Calculated properties

| compound | space group | case | functional | formation energy from the elements [eV per atom] | expt. |
|---|---|---|---|---|---|
| CeOCl | P4/nmm | - | DFT (r2SCAN) | -3.42 | formation enthalpy = -1002 kJ/mol (powder, average of published experimental values) |
| NaH2PO4·H2O | Pna21 | - | DFT (r2SCAN) | -1.68 | formation enthalpy = -438.1 kcal/mol for NaH2PO4(H2O) (298 K) |
| Sr2NiRhO6 | P21/c | - | r²SCAN+U | -1.91 | - |
| BiHg3O4I | R3 | - | optB86b-vdW | -0.44 | - |
| ScRuSi | P-62m | - | DFT (PBEsol) | -0.95 | - |
| Cu2AlBS4 | I-4 | - | hybrid DFT (HSE06) | -0.71 | - |
| NaLiAu2Si2 | Imm2 | - | DFT (r2SCAN) | -0.34 | - |
| Ba2Pb(AsO4)2 | R-3m | - | DFT (r2SCAN) | -2.16 | - |
| NiSeO4 | Cmcm | - | PBE+U | -1.09 | - |
| Ti2NbRh3As3 | Imm2 | - | DFT (r2SCAN) | -0.83 | - |
| NaClO4 | I41/a | - | hybrid DFT (HSE06) | -0.52 | NaClO4 (Cmcm): formation enthalpy = -0.6621 eV/atom (298 K) |
| Cs2AgF6 | I4/mmm | - | DFT (r2SCAN) | -2.03 | - |
| defect chalcopyrite ZnAl2Se4 | - | - | hybrid DFT (HSE06) | -0.99 | - |
| AgBiCdO4 | P2/m | nonmagnetic calculation | r²SCAN+rVV10 | -0.83 | - |
| Os3Pt | P63/mmc | - | DFT (r2SCAN) | 0.17 | - |
| NaBaPt4Ga2 | P-6m2 | - | DFT (r2SCAN) | -0.61 | - |
| CuAl2PN4 | I-4 | - | DFT (r2SCAN) | -0.94 | - |
| NaMnF3 | Fddd | - | r²SCAN+U | -2.92 | - |
| Ba2BiScO6 | Fm-3m | - | r²SCANh | -2.68 | - |
| delta-Sb2Te | - | - | r²SCAN+D4 | -0.06 | - |
| Mo3Si2N6 | P-3m1 | - | DFT (r2SCAN) | -0.87 | - |
| calcite-type AlBO3 | R-3c | - | DFT (r2SCAN) | -2.96 | - |
| La2Re2O7 | Fd-3m | - | DFT (r2SCAN) | -2.57 | - |
| SrRhO3 | Imma | - | DFT (r2SCAN) | -1.83 | - |
| BC2N | Amm2 | - | DFT (PBE) | -0.39 | - |
| Cr2P2O7 | C2/m | - | r²SCAN+U | -2.33 | - |
| YMnFeO4 | C2/m | - | DFT (r2SCAN) | -2.55 | - |
| BiAlO3 | Cm | - | r²SCAN+rVV10 | -2.34 | - |
| RbErO2 | R-3m | - | r²SCAN+rVV10 | -3.07 | - |
| γ-LiFeO2 | I41/amd | - | PBE+U | -1.90 | LiFeO2 (alloy, Fm-3m): formation enthalpy = -1.945 eV/atom (solution calorimetry) |
| rock-salt EuS | - | - | HSE06+D3 | -2.47 | formation enthalpy = -443.5 kJ/mol, or -2.298 eV/atom |
| Ca2CrF6 | Cmmm | - | DFT (PBE) | -3.34 | - |